DFT results

DFT-PBEsol run on monoclinic FeCrSiGe (space group P21) finished: total magnetic moment per atom = 0.3 μB per atom
mBJ run on trigonal ordered ZnS0.875Se0.125 (space group P3m1) finished: computed electronic band gap = 3.1 eV
DFT-PBE run on hexagonal Co3Cu (space group P-6m2) finished: ħω_p,c = 5.211 eV, bulk resistivity × MFP, directional mean = 7.525 10⁻¹⁶ Ω m², ρ0λ within the basal plane = 6.786 10⁻¹⁶ Ω m², ρ × λ parallel to the c axis = 9.619 10⁻¹⁶ Ω m²
DFT-PBE run on trigonal InGa2Al3P6 (space group P31m) (remark: without LO-TO splitting) finished: maximum zone-center phonon frequency (no LO-TO splitting) = 415 cm-1
PET-OMat-S (machine-learned potential) run on tetragonal MnPd2Sb (space group P4/mmm), P4/mmm ordering, 33% unlike pairs finished: ΔE vs. Fm-3m order = 64.22 meV atom⁻¹
DFT-PBE run on MoN (space group P63/mmc), -4.5% uniaxial strain along [0001] finished: D(E) averaged from about 0.2 eV below to about 0.2 eV above EF = 0.399 states/eV per atom, E_strained − E_unstrained = 43.56 meV atom⁻¹, applied uniaxial stress (σ > 0 for tension) = -30.43 GPa
DFT-HSE06 run on monoclinic LuAlNb2O8 (space group Cm) finished: computed min. direct gap = 5.024 eV
DFT-PBEsol run on monoclinic MgCd2ZnS4 (space group Pm), ε_biax = +2.4% in the (001) plane (remark: without LO-TO splitting) finished: maximum zone-center phonon frequency (no LO-TO splitting) = 320 cm-1
MACE-MPA-0 (machine-learned potential) run on cubic CoPt (space group Pm-3m) (remark: doubtful: the cell is unstable against strain in DFT) finished: elastic stiffness constant C11 = 133.9 GPa, elastic stiffness constant C12 = 254.9 GPa, elastic stiffness constant C44 = 134.5 GPa
DFT (LDA) run on tetragonal Ti3Al5 (space group P4/mmm), with the lattice vectors of Mo3Al5 finished: D(E) averaged from about 0.2 eV below to about 0.2 eV above EF = 0.598 states/eV per atom
DFT-PBEsol run on Ge3Si (space group P3m1), -0.75% biaxial strain in the (0001) plane finished: mean atomic volume = 22 Å³ per atom
mBJ run on anhydrite (CaSO4) (space group Cmcm), +0.8% uniaxial strain along [100] finished: electron effective mass = 2.67 m0
DFT-PBEsol run on HfS3, sheet, with the lattice vectors of TiS3 finished: ionization energy = 5.3 eV
DFT-PBE run on MgAuP (space group P-62m) (remark: without LO-TO splitting) finished: maximum zone-center phonon frequency (no LO-TO splitting) = 303 cm-1
r²SCAN+D3(BJ)-ATM run on orthorhombic AlB3N4 (space group Imm2) finished: electron effective mass = 0.74 m0
SevenNet-0+D3(BJ) (machine-learned potential) run on orthorhombic Be2SnSiN4 (space group Aem2) finished: G_Hill = 107.3 GPa, VRH Young's modulus = 271.0 GPa, ω_max(Γ) of the simulation cell = 838.3 cm-1, ΔE vs. I-4 order = 38.53 meV atom⁻¹
RPBE run on monoclinic LuGa2AlO6 (space group Cm), at p = 3 GPa finished: computed electronic band gap = 2.8 eV
DFT-PBEsol run on tetragonal ReMoO6 (space group P4/nmm), ε_biax = -1.5% in the (001) plane finished: D(E) averaged from about 0.4 eV below to about 0.4 eV above EF = 0.176 states/eV per atom
DFT-PBEsol run on zinc-blende InAs (space group F-43m), -3% biaxial strain in the (001) plane finished: ρ_calc = 5.736 g/cm^3, ⟨dNN⟩ = 2.615 Å, distance from arsenic to the closest atom in its first coordination shell = 2.615 Å, distance from arsenic to the furthest atom in its first coordination sphere = 2.615 Å, lattice strain perpendicular to the (001) planes = 3.300 %; vs expt.: unstrained InAs (cubic, F-43m): density = 5.67 g/cm³ (298 K)
DFT-PBE run on rhombohedral Li2TaNbO6 (space group R-3) finished: electron effective mass = 0.63 m0
DFT (LDA) run on tetragonal Cs2SnPbCl6 (space group P4/mmm) finished: Debye temperature from elastic constants = 175.2 K
DFT-PBE run on thiospinel CuTi2S4 (space group Fd-3m), ε_biax = -2% in the (001) plane finished: mean atomic volume = 18 Å³ per atom; vs expt.: unstrained CuTi2S4 (Fd-3m): volume = 17.89 Å³/atom (293 K, diffraction)
AM05 run on monoclinic NaFeO2 (space group C2/m) finished: total magnetic moment per atom = 0.0 μB per atom; vs expt.: NaFeO2 (R-3m): saturation moment per atom = 1.25 μB (in a saturating field, pulsed-field magnetization to 25 T)
DFT-PBE run on Sn2GePb (space group Pm) finished: computed electronic band gap = 0.0 eV
rigid-ion Morse (force field) run on monoclinic MnNi3O4 (space group P2/m), ε_biax = +2% in the (001) plane finished: E_strained − E_unstrained = 7.458 meV atom⁻¹, mean biaxial stress (tension positive) = 5.885 GPa
DFT (LDA) run on Y2O3 (space group P6/mmm), started as P321 finished: computed min. direct gap = 2.051 eV; vs expt.: Y2O3 (Ia-3): band gap = 5.6 eV (approximate value)
rSCAN run on tetragonal MgCu2Se2 (space group P-4m2) (remark: doubtful: the gap is so narrow that the bands may be crossed or inverted) finished: computed electronic band gap = 0.1 eV
DFT-PBEsol run on orthorhombic FeB4 (space group Pnnm), ε_biax = -3% in the (010) plane finished: distance from boron to the furthest atom in its first coordination sphere = 2.079 Å, lattice strain perpendicular to the (010) planes = 1.482 %
DFT-PBEsol run on monoclinic RbSO2F (space group P21/m), ε_biax = -1% in the (001) plane (remark: doubtful) finished: harmonic mean of the directional hole effective masses = 3.735 m0
DFT-PBEsol run on B1 CdO finished: mean atomic volume = 13 Å³ per atom; vs expt.: volume = 12.94 Å³/atom (diffraction)
PBE+D3 run on GaAs finished: harmonic mean of the directional hole effective masses = 0.051 m0; vs expt.: hole mass = 0.5 m_e (298 K)
DFT-r2SCAN run on orthorhombic FeSbO4 (space group F222), ε_biax = +0.8% in the (100) plane finished: length of lattice vector a = 5.485 Å, lattice parameter b = 5.486 Å, unit cell dimension c = 9.966 Å, ρ_calc = 5.351 g/cm^3, ⟨dNN⟩ = 1.977 Å, distance from antimony to the closest atom in its first coordination shell = 1.963 Å; vs expt.: unstrained FeSbO4 (rutile, P42/mnm): density = 6 g/cm³ (powder)